When Ba2O6SnTa (P4/mmm, #123) (under 4 GPa pressure) is calculated with MACE-MPA-0 (machine-learned potential), the volume is 14.5 Å³ per atom.

We ran r2SCAN on CoHfRuSi (F-43m, #216) and found that its volume is 13.9 Å³ per atom.

We ran PET-OMat-S (machine-learned potential) on Ga4Se2Te3S (P1) and found that its volume is 29.4 Å³ per atom.

We ran PBEsol on TaMo2Mn (Immm) and found that its volume is 14.7 Å³ per atom.

When BaAuIn3 (I4mm) (+2% biaxial strain in the (110) plane) is calculated with HSE06, the volume is 28.6 Å³ per atom.

We ran PET-MAD-S 1.6 (machine-learned potential) on CdF6Tl2Zn (P4/mmm, #123) (under 8 GPa pressure) and found that its volume is 14.3 Å³ per atom.

When SiTa (Pnma, #62) (uniaxially strained by +0.5% along [001]) is calculated with PBEsol, the volume is 15.1 Å³ per atom.

We ran PBEsol on ordered Ge0.8Sn0.2 (R3m, #160) and found that its volume is 25.2 Å³ per atom.

When fluorite-type barium fluoride ((110) in-plane biaxial strain of -1.6%) is calculated with PET-OMat-S (machine-learned potential), the volume is 20.3 Å³ per atom. Measurements on unstrained BaF2 (Fm-3m) find a volume of 19.86 Å³/atom (diffraction).

We ran HSE06 on ordered Ta0.5Nb0.5P (Pmm2, #25) and found that its volume is 15.6 Å³ per atom.

When germanium (Ge) is calculated with PET-OMat-S (machine-learned potential), the volume is 24.0 Å³ per atom. In the lab, Ge (Fd-3m) shows a volume of 22.63 Å³/atom (298 K, diffraction).

We ran rev-vdW-DF2 on N6NbTaZn4 (Cm, #8) and found that its volume is 12.8 Å³ per atom.

When Cu3Mg2P (R-3m, #166) is calculated with r2SCAN+D3(BJ)-ATM, the volume is 13.7 Å³ per atom.

When OSZn2 (Pmmn, #59) is calculated with HISS, the volume is 13.4 Å³ per atom.

When AlNTi2 MAX phase (uniaxially strained by -1% along [1-100]) is calculated with HISS, the volume is 12.7 Å³ per atom.

We ran PET-MAD-S 1.6 (machine-learned potential) on Ag4GaIn3O8 (P-3m1, #164) and found that its volume is 14.0 Å³ per atom.